Crystal, Symmetry, System, Theory, Remark, Result, lab value
ilmenite CdSnO3, R-3, "(0001) surface, 4.9 Å film", GGA-PBE, doubtful: it includes the strain energy of another functional's geometry, surface energy 0.69 J/m², -
W3Mo2Si10 (100), C2/m, 8.3 Å film, rVV10, -, density of states within about 0.2 eV of the Fermi level 0.457 states/eV per atom, -
chalcopyrite-type CuPN2 (110), -, 6.2 Å film, r2SCAN meta-GGA, -, theoretical smallest direct gap 1.898 eV, -
δ′-niobium nitride, -, -, r²SCAN+rVV10, -, volume 10.6 Å³ per atom, volume 10.55 Å³/atom (diffraction)
Ga5PAs4, Cm, "neutral As vacancy (site 4 of 4), 30-atom cell, from the pure elements", SevenNet-l3i5 (machine-learned potential), -, formation energy 2.61 eV, -
hexagonal lanthanum oxide (10-11), -, 11.8 Å film, HSE06@PBE, -, ionization potential 3.14 eV, -
InTe, Fm-3m, -, PW91, doubtful: it includes the strain energy of another functional's geometry, formation energy -0.32 eV per atom, "InTe (I4/mcm): formation enthalpy -71.2 kJ/mol, or -0.369 eV/atom (298.15 K, direct synthesis in a calorimetric bomb)"
Mo2WC3, R32, -, PET-MAD-S 1.6 (machine-learned potential), -, formation energy -0.19 eV per atom, -
SnMoSSe3, Cm, "freestanding sheet, 1 layer", DFT-LDA, doubtful, density of states within about 0.2 eV of the Fermi level 0.378 states/eV per atom, -
half-Heusler HfPtGe (110), -, 10.8 Å film, GGA-PBEsol, -, surface energy 2.18 J/m², -
potassium chloride, -, "thin film exposing the (110) face, about 9 Å thick, with Na for the outermost K", GGA-PBEsol, -, mean distance to the nearest neighbour 2.835 Å; height between the outermost atoms 6.214 Å; distance from a replaced site to the nearest atom of the rest of the film 2.722 Å, -
Tl3NSe3, R3m, -, HSE06 hybrid DFT, -, theoretical band gap 0.71 eV, -
Na2Si2Se5, Cmcm, "H_i^× defect, 36-atom cell", GGA-PBEsol, -, largest shift of a host atom 0.183 Å, -
NiCu (100), C2/m, 12.1 Å film, vdW-DF-C09, doubtful: it includes the strain energy of another functional's geometry, surface energy 2.43 J/m², -
rutile VO2, P42/mnm, "(001) surface, 4.2 Å film", GGA-PBEsol, -, surface energy 1.65 J/m², -
Ba2CaF6 (11-20), P-3m1, 8.5 Å film, WC, -, ionization potential 6.16 eV, -
MgZnO2, Cmmm, -, GGA-PBE, -, lattice constant a 7.881 Å; lattice constant b 7.887 Å; lattice constant c 3.302 Å, -
MoCo2B4, Immm, -, r2SCAN meta-GGA, -, volume 8.1 Å³ per atom, volume 8.34 Å³/atom (diffraction)
Nb2CS2, R-3m, "freestanding sheet, 2 layers", r²SCAN+D3(BJ), -, mean distance to the nearest neighbour 2.335 Å; height between the outermost atoms 14.16 Å; mean spacing of the layers 8.544 Å, -
calcium fluoride (111), Fm-3m, 12.5 Å film, PET-MAD-S 1.6 (machine-learned potential), -, surface energy 0.50 J/m², "surface energy 0.45 J/m² ((111) face, 298 K)"
P, -, "Ge substituting for P in a sheet, 1 in 32", r2SCAN meta-GGA, -, net spin moment of the cell 1 μB; largest spin moment on one atom 0.232 μB, -
V6O7F5, Amm2, "v_O^× defect (site 1 of 3), 36-atom cell", GGA-PBEsol, -, mean outward shift of the defect site's first shell of neighbours -0.189 Å; largest shift of a host atom 0.292 Å, -
RuRh3, Imm2, -, GGA-PBE, -, formation energy 0.04 eV per atom, -
Ni2GeSi, Pmc2_1, -, SevenNet-l3i5 (machine-learned potential), -, shear modulus (Hill average) 49.46 GPa; Young's modulus (Hill average) 134.8 GPa; Poisson's ratio (Hill average) 0.363; longitudinal speed of sound in a polycrystal 5.700 km/s; transverse speed of sound in a polycrystal 2.645 km/s; elastic Debye temperature 379.1 K, -